AlIn2As2Sb [P3m1, trigonal]; HSE06; average volume per atom 28.7 Å3/atom
Al6GaP4As3 [R3m]; SevenNet-l3i5 (machine-learned potential); average volume per atom 21.9 Å3/atom
PtPdSe2 [Pmmm, orthorhombic]; PET-OMat-S (machine-learned potential); average volume per atom 22.4 Å3/atom
Nb2Ti3Ir [R-3m]; HISS; average volume per atom 16.7 Å3/atom
ordered Si0.5Sn0.5 [Pnnm, orthorhombic]; LDA; average volume per atom 26.5 Å3/atom
PbAg2O2 [C2/c, monoclinic], -1.2% equibiaxial strain in (010); r2SCAN+rVV10; average volume per atom 17.0 Å3/atom [lab value: unstrained PbAg2O2 (C2/c): volume 17.30 Å³/atom (diffraction)]
ordered Ti0.5Hf0.5 [Pmma, orthorhombic]; r2SCAN (remark: doubtful: it relaxed to a cell whose proportions differ from the given one's by over 8%); average volume per atom 19.8 Å3/atom
CoIrSrSi2 [I-4m2, tetragonal]; AM05; average volume per atom 16.7 Å3/atom
HfFe5 [F-43m], +3.6% uniaxial strain along [110]; r2SCAN; average volume per atom 13.6 Å3/atom
Cs2Te5 [C2/m, monoclinic]; PET-OMAD-S (machine-learned potential); average volume per atom 39.7 Å3/atom
CdHg2Se3 [Cmc21]; MACE-MPA-0+D3(BJ) (machine-learned potential); average volume per atom 29.5 Å3/atom
Ag2LiSbS4 [I-4, tetragonal], +1% axial strain in the [110] direction; PET-OMat-S (machine-learned potential); average volume per atom 23.9 Å3/atom